Simulation summary

Formula & Space group & System & Method & Remark & Result & experimental value \\
\hline
TiS (titanium(II) sulfide) & P-6m2, hexagonal & copper-for-titanium substitution (Cu_Ti), on 1 of 18 sublattice sites & PET-MAD-S 1.6 (machine-learned potential) & - & energy of substitution 2.89 eV & - \\
HfTa4C4 & I4/m, tetragonal & - & PET-OMAD-S (machine-learned potential) & - & elastic stiffness c44 99.55 GPa; highest zone-center phonon frequency of the computed cell 677.0 cm^-1; Hill-averaged Poisson ratio 0.263; polycrystalline longitudinal sound velocity 5.415 km s⁻¹; polycrystalline shear wave velocity 3.072 km s⁻¹; Debye temperature Θ_D from the average sound velocity 441.1 K & - \\
RbNbO3 (rubidium niobate) & R3m, rhombohedral & - & r2SCAN meta-GGA & doubtful & hole effective mass m_h* harmonically averaged over directions 1.778 m₀ & - \\
PdAu2Ag5 & Pbam & neutral Pd-on-Au antisite, 32-atom cell, from the pure elements & DFT-LDA & doubtful: it includes the strain energy of another functional's geometry & formation energy E_f 0.17 eV & - \\
BaAu3Si & I4mm, tetragonal & - & r2SCAN meta-GGA & - & unit cell dimension a 4.713 Å; unit-cell edge length c 10.19 Å & - \\
CaCuBi & P4/nmm & - & SevenNet-l3i5 (machine-learned potential) & - & elastic stiffness c44 1.10 GPa; Hill-averaged Poisson ratio 0.414; polycrystalline longitudinal sound velocity 2.423 km s⁻¹; polycrystalline shear wave velocity 0.926 km s⁻¹; Debye temperature Θ_D from the average sound velocity 106.4 K & - \\
HfPd4Al3 & R-3m, rhombohedral & - & HSE06 hybrid DFT & doubtful: it includes the strain energy of another functional's geometry & formation energy from the elements -0.96 eV per atom & - \\
HfNb2TiO8 & Pm, monoclinic & nitrogen-for-oxygen substitution (N_O) (site 4 of 8), on 1 of 16 sublattice sites & HSE06 hybrid DFT & - & electronic DOS in a window of about ±0.4 eV centered on the Fermi energy 0.118 states/eV per atom & - \\
ZrPdAg(110) surface & I4mm, tetragonal & t_film = 7.4 Å & mBEEF & doubtful: it includes the strain energy of another functional's geometry & surface energy per unit area 1.34 J m⁻² & - \\
NbMo2Se4Te2 & - & neutral molybdenum vacancy (V_Mo) (next to 6 Se) in a sheet, 27-atom cell, chemical potentials of the pure elements & r2SCAN+SOC & doubtful: it includes the strain energy of another functional's geometry & formation energy E_f 4.73 eV & - \\
AgBS2 & C2/c, monoclinic & - & DFT (PBEsol) & - & polycrystalline shear wave velocity 2.029 km s⁻¹; Debye temperature Θ_D from the average sound velocity 251.6 K & - \\
cuprite dicopper oxide & - & molybdenum-for-copper substitution (Mo_Cu), on 1 of 32 sublattice sites & DFT (PBEsol) & - & net spin magnetisation per cell 4.926 μB; highest spin moment of any atom 2.089 μB & - \\
Fe3Pt4Ni2(100) surface & C2/m, monoclinic & t_film = 11.8 Å & HSE06 hybrid DFT & - & electron work function 4.53 eV & - \\
VNi2Te3 & P2_1/m, monoclinic & 2D form, 2-layer slab & SOGGA & - & electron work function 4.56 eV & - \\
BaVS2O8 & R-3 & W substituting for V, 1 in 4 & DD-RSH-CAM & doubtful: the run may have ended in a false, metastable or unconverged electronic or spin state & computed maximum gap around the Fermi energy 3.376 eV; computed energy separation between the highest filled and lowest empty states 0.000 eV & - \\
W2Mo2Ir3Pt & Pmm2 & - & HSE03 & - & electronic DOS in a window of about ±0.4 eV centered on the Fermi energy 0.480 states/eV per atom & - \\
NbWAl6(010) surface & C2/m, monoclinic & t_film = 9.7 Å & r2SCAN meta-GGA & - & electron work function 4.45 eV & - \\
Sc3Rh2Pt & P4/mmm & - & r2SCAN meta-GGA & - & unit cell dimension a 3.228 Å; unit-cell edge length c 9.757 Å; D_calc 8.748 g cm⁻³; average nearest-neighbor distance ⟨d_NN⟩ 2.798 Å; minimum distance between any two atoms 2.794 Å & - \\
InScTl2Se4 & P2/m, monoclinic & - & DFT (PBEsol) & - & average volume per atom 25.8 Å^3/atom & - \\
CoCuSn6(10-10) surface & R-3, rhombohedral & t_film = 8.8 Å & HSE06 hybrid DFT & doubtful: it includes the strain energy of another functional's geometry & surface energy per unit area 0.56 J m⁻² & - \\
Mg8Rh2Au(001) surface & C2/m, monoclinic & t_film = 12.4 Å & r2SCAN meta-GGA & - & surface energy per unit area 1.19 J m⁻² & - \\
ordered GaP0.4As0.6 & Imm2, orthorhombic & - & PET-OMAD-S+D3(BJ) (machine-learned potential) & - & formation energy from the elements -0.31 eV per atom & - \\
GdBiO3 & Cm, monoclinic & neutral oxygen vacancy (V_O) (site 4 of 4), 30 atoms per supercell & HSE06 hybrid DFT & - & computed maximum gap around the Fermi energy 2.129 eV; computed energy separation between the highest filled and lowest empty states 1.683 eV; net spin magnetisation per cell 42 μB; highest spin moment of any atom 6.925 μB & undoped GdBiO3 (fluorite-type cubic, Fm-3m): band gap = 2.25 eV (powder, UV-Vis diffuse reflectance) \\
Ba3In2As4 & C2/m, monoclinic & - & DFT (PBEsol) & without LO-TO splitting & maximum zone-center phonon frequency (no LO-TO splitting) 210 cm^-1 & - \\